Simulation summary

When α-Zn3P2 [P4_2/nmc] is calculated with r2SCANh, the cell length a is 8.039 Å and the cell parameter along the c axis is 11.328 Å. Experimentally, it has a = 8.12 Å (tP40).

We ran HSE06 hybrid DFT on K2AgVS4 [Fddd] and found that its atomic volume is 27 Å³ per atom. As measured, it has a volume of 26.18 Å³/atom (diffraction).

We ran revPBE+D3 on Be4B [P4/nmm] and found that its cell length a is 3.258 Å and its cell parameter along the c axis is 6.808 Å. In experiments on it, a = 3.365, c = 7.05 Å (tetragonal).

When CdGeP2 chalcopyrite is calculated with HSE06 hybrid DFT, the calculated band gap is 1.7 eV. In the lab, it shows a band gap of 1.7 eV (single crystal, absorption edge and electroreflectance).

We ran PBE0 on TbB4 [P4/mbm] and found that its effective isotropic shear modulus μ is 152 GPa, its effective isotropic Young modulus Y is 360 GPa, its effective isotropic Poisson ratio is 0.182, its c11 is 478 GPa, its c12 is 75.7 GPa and its c13 is 32.5 GPa.

When CsLiSO4 [Pnma] is calculated with vdW-DF2, the atomic volume is 17 Å³ per atom. When CsLiSO4 (Pnma) is measured, the volume is 16.25 Å³/atom (diffraction).

When Ba2YInTe5 [Cmc2_1] is calculated with r2SCAN0, the E_f is -1.7 eV atom⁻¹.

We ran r2SCAN+rVV10 on BaCoF4 [Cmc2_1] and found that its atomic volume is 14 Å³ per atom. In the lab, BaCoF4 (Cmc21) shows a volume of 15.02 Å³/atom (diffraction).